1. xenotime yttrium phosphate, (110) surface plane, slab thickness = 12.2 Å: PBE0 ionization potential 8.91 eV
2. alpha-germanium selenide, sheet, 4L: DFT-r2SCAN ionization potential 4.81 eV [experiment: GeSe (orthorhombic (GeS-type, Pnma)): ionisation energy 5.47 eV (photoemission)]